rev-vdW-DF2 gives ordered SnSi₀.₅Ge₀.₅Te₃ (P31m) an atomic volume of 31.4 Å3/atom.
r2SCAN meta-GGA gives NiCo₂Rh (P4mm) an atomic volume of 11.6 Å3/atom.
GAM gives Bi₃In₃Te₂Se₄ (P1) an atomic volume of 37.0 Å3/atom.
DFT (PBEsol) gives Pd₅Rh (Cmmm) an atomic volume of 14.4 Å3/atom.
vdW-DF-C09 predicts that Cd2SiGePAs3 (P1) has an atomic volume of 23.9 Å3/atom.
r2SCAN+rVV10 gives MoNbSi (Pnma) an atomic volume of 15.4 Å3/atom.
HISS+SOC gives RuFe₃Y₂As₂P₂ (C2) an atomic volume of 14.6 Å3/atom.
r2SCAN meta-GGA gives NiWO4 (P21/c) an atomic volume of 10.8 Å3/atom. As measured, NiWO4 (P2/c) has a volume of 10.65 Å³/atom (diffraction).